* orthorhombic TaTiGe<sub>2</sub> (space group Pmm2), +2.4% (001) biaxial strain: r²SCAN density of states within about 0.2 eV of the Fermi energy 0.436 states/eV per atom, avg. Fermi velocity v<sub>F</sub> 6.465 10⁵ m/s
* orthorhombic tantala (space group Pmmn), +2.4% (001) biaxial strain: GGA-PBEsol largest Ta–ligand distance in the first coordination shell 2.249 Å, strain perpendicular to the (001) plane -0.282 %
* trigonal Zn<sub>3</sub>HgS<sub>4</sub> (space group P3m1), -2% (10-10) biaxial strain: PBE0@PBE theoretical band gap 2.72 eV
* hexagonal Nb<sub>3</sub>Au<sub>2</sub>S<sub>6</sub>Te (space group P-62m): PET-OMAD-S (machine-learned potential) volume 18.6 A^3/atom
* trigonal Zn<sub>3</sub>MgO<sub>4</sub> (space group P3m1), +2% (0001) biaxial strain: PET-OMAD-S (machine-learned potential) volume 12.0 A^3/atom
* CoNi3Ge2Si2 (space group Pm), -0.8% biaxial strain in the (010) plane: LDA density of states within about 0.2 eV of the Fermi energy 0.310 states/eV per atom
* SiGe (space group P-6m2), +1.6% biaxial strain in the (10-10) plane: GFN1-xTB (tight binding) theoretical band gap 0.00 eV; vs experimental value: Si0.5Ge0.5 (alloy, amorphous): optical gap 1.45 eV (film, hydrogenated a-Si,Ge:H, about 50 at.% Ge, glow discharge, Tauc plot)
* cubic ScLiAg<sub>2</sub>Cl<sub>6</sub> (space group Fm-3m): GGA-PBE (remark: doubtful) hole eff. mass (directional harmonic avg.) 1.470 m_e
* orthorhombic Ge<sub>5</sub>Si<sub>3</sub> (space group Pmm2), uniaxially strained by +1.5% along [100], zero transverse strain: GFN1-xTB (tight binding) theoretical band gap 0.30 eV
* monoclinic Al<sub>2</sub>Ga<sub>3</sub>InN<sub>6</sub> (space group Pm): r²SCAN theoretical band gap 1.89 eV
* MgSnO3 (space group R3c), at 5 GPa: r²SCAN H − H(R32) -19.93 meV atom⁻¹
* TiPtSe2Te2 (space group Pm): optB88-vdW (remark: doubtful) density of states within about 0.2 eV of the Fermi energy 0.171 states/eV per atom
* cubic rhenium trioxide, initial space group: Pm-3m: LDA volume 13.2 A^3/atom; vs experimental value: volume 13.02 Å³/atom (diffraction)
* alpha-PbO (space group P4/nmm), -1% biaxial strain in the (001) plane: MS2 theoretical minimum direct energy gap 2.272 eV; vs experimental value: unstrained PbO (P4/nmm): smallest direct gap 2.84 eV (300 K, optical absorption)
* monoclinic Nb<sub>4</sub>AsP<sub>3</sub> (space group C2), +2.4% (001) biaxial strain: BLYP volume 18.0 A^3/atom
* LiPSe2 (space group Cc): PET-OMAD-S+D3(BJ) (machine-learned potential) shear modulus (VRH average) 25.16 GPa, Young's modulus (Voigt–Reuss–Hill average) 61.43 GPa, maximum phonon frequency at Γ (simulation cell) 385.1 cm⁻¹, Voigt-Reuss-Hill Poisson ratio ν<sub>VRH</sub> 0.221, aggregate compressional wave velocity V<sub>P</sub> 3.972 km s⁻¹, transverse acoustic velocity v<sub>T</sub> in polycrystalline form 2.378 km s⁻¹